Task: estimate the DFT-PBEsol result for a neutral S vacancy (next to 2 V and 1 W) in a sheet of WVS4 (36-atom cell).
Answer: geometric thickness (center to center of the outermost atoms) 3.117 Å, average outward displacement of the defect's nearest neighbors 0.184 Å and largest displacement of a host atom 0.474 Å

Q: What does DFT-PBEsol give for the (001) surface of anatase-type ZrO2 (space group I41/amd) (8.1 Å film)?
A: The electron affinity χ is 2.79 eV.
Measurements on ZrO2 (phase not stated) find an electron affinity of 2.07 eV.

Task: estimate the MACE-MPA-0 (machine-learned potential) result for CuO (cupric oxide) (space group P4$_{2}$/mmc).
Answer: mean atomic volume 11.2 Å^3/atom
When CuO (C2/c) is measured, the volume is 10.13 Å³/atom (diffraction).

Q: What does PBE+D3(BJ) give for Re$_{3}$MoTe$_{8}$ (space group Pm)?
A: The average nearest-neighbor distance around Re (CN = 8) is 2.765 Å.

Q: What does PBE0@PBE give for a freestanding sheet of InAlSeTe (space group P3m1) (2-layer slab)?
A: The calculated band gap is 1.84 eV.

Q: What does SevenNet-0 (machine-learned potential) give for the (010) surface of TiVO4 (space group Cmmm) (6.5 Å film)?
A: The surface formation energy is 0.32 J m-2.

Q: What does DFT-PBEsol give for a thin film exposing the (101) face of Ta$_{2}$Si (ditantalum silicide) (around 10 angstroms thick, outermost silicon swapped out for nickel)?
A: The electron work function is 4.38 eV.

Task: estimate the PET-MAD-S 1.6 (machine-learned potential) result for P substituting for Si (site 1 of 8) in GeSi2 (space group P3m1) (1 in 32).
Answer: substitution energy 0.26 eV

Task: estimate the DFT (LDA) result for VSnSe4 (space group P2/m) (remark: doubtful: it includes the strain energy of another functional's geometry).
Answer: formation energy from the elements -0.44 eV per atom

Task: estimate the DFT-PBE result for B2 cobalt aluminide(110) (d$_{slab}$ = 3.9 Å).
Answer: electron work function 4.71 eV

Q: What does DFT-PBEsol give for the point defect Sb$_\text{S}$ in Ga$_{4}$Te$_{2}$SeS (space group P3m1) (substitution level 1/4) (remark: doubtful: it includes the strain energy of another functional's geometry)?
A: The substitution energy is 1.35 eV.

Task: estimate the DFT (r2SCAN) result for Ga$_{2}$AlAsSb$_{2}$(010) (space group Imm2) (d$_{slab}$ = 8.6 Å).
Answer: mean nearest-neighbour (NN) spacing 2.548 Å, film thickness (nucleus to nucleus) 6.998 Å and shortest interatomic distance 2.430 Å